DFT results

[HSE] Ca2 Mg1 Pd2 in Immm, #71: formation energy = -0.7 eV/atom
[r²SCAN] Ag2SrCdCl6 in R3: calculated minimum direct energy gap = 2.689 eV
[HSE] Hf2MoN3 in Immm: formation energy = -1.3 eV/atom
[LDA] In2BNSb2 in Cm: formation energy = 0.0 eV/atom
[PET-OMat-S (machine-learned potential)] tetragonal yttrium disilicide, (001) plane strained biaxially by +0.5%: lowest zone-centre optic mode frequency (negative when imaginary) = 95.86 cm⁻¹
[PET-OMAD-S (machine-learned potential)] ordered In₀.₈Al₀.₂Sb₀.₆P₀.₄ in Cm, #8: volume = 29 Å^3/atom
[PET-MAD-S 1.6 (machine-learned potential)] Ga1 Li1 Mo1 Os1 in F-43m, #216: Voigt–Reuss–Hill shear modulus = 74.07 GPa, VRH Young's modulus = 196.0 GPa, second-order elastic constant C11 = 236.8 GPa, second-order elastic constant C12 = 158.9 GPa, second-order elastic constant C44 = 113.7 GPa, VRH Poisson's ratio = 0.323
[M06-2X] Cd5 Hg1 Se4 Te2 in P3m1, #156, ε_[11-20] = +4.5%, uniaxial: calculated minimum direct energy gap = 2.858 eV
[MS0] ordered K₁.₅Rb₀.₅GeAs₂ in Cm, #8, ε_[100] = -1%, uniaxial: calculated energy band gap = 1.3 eV
[GGA-PBEsol] In1 O8 Rb1 W2 in P-3m1, #164 (remark: without LO-TO splitting): highest optical phonon frequency at Γ = 999 cm⁻¹
[HSE06+D3(BJ)] As4 Se5 in P2₁/m, #11: calculated energy band gap = 1.7 eV
[GGA-PBEsol] ordered Mg₀.₂Cd₀.₈S₀.₄Se₀.₆ in Imm2, #44, (001) plane strained biaxially by +3%: lowest zone-centre optic mode frequency (negative when imaginary) = 37.43 cm⁻¹
[optB88-vdW] CdIn2Se2Te2 in C2: volume = 33 Å^3/atom
[r2SCAN+D3(BJ)-ATM] Zr2TaNb5O12 in P1 (remark: doubtful: it includes the strain energy of another functional's geometry): formation energy = -2.9 eV/atom
[r²SCAN] Ga4PAs2Sb in P-4m2: formation energy = -0.4 eV/atom
[GGA-PBEsol] AgTaF6 in P42/mcm: volume = 15 Å^3/atom [experiment: volume = 14.98 Å³/atom (diffraction)]